formula & space group & case & functional & remark & result & lab value \\
\hline
Ta2ZrSi3C6 & P3m1 & - & MACE-MPA-0 (machine-learned potential) & doubtful: the cell is unstable against strain in DFT & Hill shear modulus 44.31 GPa; Young's modulus (Voigt–Reuss–Hill average) 122.1 GPa; c11 268.6 GPa; c12 111.1 GPa; c13 108.7 GPa; c33 311.5 GPa & - \\
δ-AuSn & P63/mmc & +2.4% biaxial strain in the (0001) plane, other dimensions held & DFT-HSE06 & - & softest optical mode frequency at q = 0 (negative if unstable) 42.21 cm⁻¹ & - \\
InTaF6 & Fm-3m & - & DFT-HSE06 & - & computed lowest direct band-gap energy E_dir 4.780 eV & - \\
ZrAuAl & P63/mmc & - & DFT-HSE06 & - & electronic density of states near the Fermi level (within about 0.2 eV) 0.427 states/eV per atom; Hill shear modulus 76.50 GPa; Young's modulus (Voigt–Reuss–Hill average) 193.4 GPa; c11 262.5 GPa; c12 90.73 GPa; c13 96.18 GPa & - \\
CaTi2Ir3 & P4/mmm & - & DFT-HSE06 & - & electronic density of states near the Fermi level (within about 0.2 eV) 0.395 states/eV per atom & - \\
Cl & P21/c & - & HSE06+D3 & doubtful: it relaxed to a cell whose proportions differ from the given one's by over 8% & softest optical mode frequency at q = 0 (negative if unstable) 43.96 cm⁻¹ & - \\
Sc2RuIr & Cmmm & - & DFT (LDA) & - & electronic density of states near the Fermi level (within about 0.4 eV) 0.549 states/eV per atom & - \\
LiSrAs & P4/nmm & - & SOGGA & - & V/N 23 Å3/atom & LiSrAs (Pnma): volume 23.13 Å³/atom (295 K, diffraction) \\